First-principles data

rVV10 run on ScGaAl2N4 (P-42m) (remark: doubtful: it includes the strain energy of another functional's geometry) finished: formation enthalpy = -1.23 eV atom⁻¹
revTPSS run on alpha-WB (I41/amd) finished: D(E) averaged from about 0.2 eV below to about 0.2 eV above EF = 0.296 states/eV per atom
DFT-r2SCAN run on trigonal Ti3Ta2Nb3C4 (P3m1), under biaxial strain of +1.2% in the (0001) plane finished: average volume per atom = 13.9 Å³ per atom
PET-OMat-S+D3(BJ) (machine-learned potential) run on trigonal In2S3 (P-3m1) finished: average volume per atom = 22.3 Å³ per atom; vs expt.: In2S3 (R-3c): volume = 21.83 Å³/atom (diffraction)
PBE+D3(BJ) run on rhombohedral MoSeTe (R3m) finished: lattice parameter a = 3.395 Å, c-axis length = 19.72 Å, theoretical density = 7.655 g/cm^3, mean nearest-neighbor separation = 2.597 Å, minimum first-shell coordination distance d_min of Te = 2.710 Å, distance from tellurium to the furthest atom in its first coordination sphere = 2.710 Å
DFT-PBE run on orthorhombic TaMo3As4 (Cmc2_1), [001], [010] shear strain component = +4.5% finished: D(E) averaged from about 0.4 eV below to about 0.4 eV above EF = 0.614 states/eV per atom, strain-induced change in total energy = 13.06 meV/atom, σ_shear = 5.481 GPa
DFT (LDA) run on orthorhombic Mo2Ti3N5 (Immm) finished: D(E) averaged from about 0.2 eV below to about 0.2 eV above EF = 0.416 states/eV per atom
DFT-PBE run on hexagonal CoPdGe (P-62m), same cell size and shape as IrPdGe finished: net magnetic moment μ = 0.36 μ_B/atom
PET-MAD-S 1.6 (machine-learned potential) run on trigonal TiSiC2 (P3m1) finished: formation enthalpy = -0.28 eV atom⁻¹
HSE06@PBE run on PbAl2SnO6 (I-42m) finished: calculated bandgap = 1.39 eV
DFT (LDA) run on tetragonal BaFe2As2 (I4/mmm) (remark: doubtful) finished: D(E) averaged from about 0.2 eV below to about 0.2 eV above EF = 0.642 states/eV per atom
PBEsol+SOC run on tetragonal Zr2AsN2 (I4/mmm), 2 GPa finished: calculated bandgap = 0.00 eV